## KOTl (C2/m), -0.8% uniaxial strain along [100]
GW (G₀W₀@HSE06) results
calculated smallest direct gap: 2.981 eV

## As2Be (C2/c), -0.8% biaxial strain in the (001) plane
TPSSh results
calculated smallest direct gap: 1.013 eV

## Cd3Mg2S3Se2 (Imm2), +1% uniaxial strain along [001], other dimensions held
PBEsol0 results
calculated smallest direct gap: 2.858 eV

## calcite-type BInO3, -2% uniaxial strain along [1-100]
HSE06@PBE results
calculated smallest direct gap: 5.174 eV

## CsGeTaS5 (P-1)
PBE0 results
calculated smallest direct gap: 2.565 eV

## AgFGeSe (P4/nmm)
LC-ωPBE results
calculated smallest direct gap: 6.408 eV

## AgGaS2 (P-4m2)
vdW-DF-cx results
calculated smallest direct gap: 0.667 eV
experiment: AgGaS2 (chalcopyrite, I-42d): band gap = 2.76 eV

## CsKLiSb (P21/m), on the lattice of CsRbLiSb
DD-r²SCANH results
calculated smallest direct gap: 2.161 eV

## AsBaO8PSr2 (R3m)
mBJ results
calculated smallest direct gap: 6.519 eV

## As4CsN3O6 (P6/mmm), +3.6% shear strain between [1-100] and [11-20]
DFT (r2SCAN) results
calculated smallest direct gap: 3.696 eV

## ScAgSe2 (P-3m1), +0.75% biaxial strain in the (10-10) plane
AM05 results
calculated smallest direct gap: 1.111 eV

## InAlPAs (P3m1), on the lattice of InAlPSb
DFT (r2SCAN) results
calculated smallest direct gap: 0.585 eV

## HKSe (P21/m)
hybrid DFT (HSE06) results
remark: doubtful: it relaxed to a cell whose proportions differ from the given one's by over 8%
calculated smallest direct gap: 3.680 eV
hole mass (harmonic mean over directions): 0.911 m_e
shear modulus (Hill average): 5.34 GPa
Young's modulus (Hill average): 14.01 GPa
Poisson's ratio (Hill average): 0.313
longitudinal speed of sound in a polycrystal: 2.805 km/s

## Al4As7GaIn3Sb (Pm)
r²SCAN0 results
calculated smallest direct gap: 1.691 eV

## Rb2LiGaF6 (Fm-3m), on the lattice of K2LiGaF6
DD-r²SCANH results
calculated smallest direct gap: 12.64 eV

## BiLi3O4 (P2/c)
RS-DDH results
calculated smallest direct gap: 4.032 eV

## Ag2HgSSiTe3 (Cm)
revPBE0 results
calculated smallest direct gap: 1.771 eV

## Ruddlesden-Popper Ba2O4Zr, +3% uniaxial strain along [001], other dimensions held
DFT (r2SCAN) results
calculated smallest direct gap: 3.834 eV

## CuLuP2Se6 (P-31c)
DFT (r2SCAN) results
calculated smallest direct gap: 1.222 eV

## AsP2SbSn2Zn2 (P1)
hybrid DFT (HSE06) results
calculated smallest direct gap: 0.868 eV

## C5H5NO (P41212)
r²SCAN+D3(BJ) results
calculated smallest direct gap: 3.442 eV

## Cd2STe3Zn2 (R3m)
DFT-PBEsol results
remark: doubtful: the gap is so narrow that the bands may be crossed or inverted
calculated smallest direct gap: 0.069 eV

## CdF6Zr (P-31c), -1.5% biaxial strain in the (0001) plane, other dimensions held
DFT-PBEsol results
calculated smallest direct gap: 5.877 eV

## AsF5Fr2O (I4mm), -1.6% uniaxial strain along [110]
HISS results
calculated smallest direct gap: 6.207 eV
hole mass (harmonic mean over directions): 2.577 m_e

## AlO4W (C2/m)
hybrid DFT (HSE06) results
calculated smallest direct gap: 2.415 eV

## PtS6Ti2 (P-3m1)
HSE06+D3(BJ) results
calculated smallest direct gap: 0.896 eV

## Cl (Cmce), at 6 GPa
HSE06+D3 results
calculated smallest direct gap: 4.198 eV

## Ag6O7Si2 (P2/c), +3% uniaxial strain along [010]
PBEsol+D3 results
calculated smallest direct gap: 0.495 eV

## Bi2ClIS2 (P3m1)
HSE06+D3 results
calculated smallest direct gap: 1.911 eV

## O6SnSrZr2 (R3)
DFT-PBEsol results
calculated smallest direct gap: 2.842 eV

## B1 MgO
QSGW results
calculated smallest direct gap: 8.954 eV
experiment: band gap = 7.83 eV (rock salt)

## GeSSe3Sn (P3m1), +2.4% biaxial strain in the (0001) plane, other dimensions held
HSE12s results
calculated smallest direct gap: 1.114 eV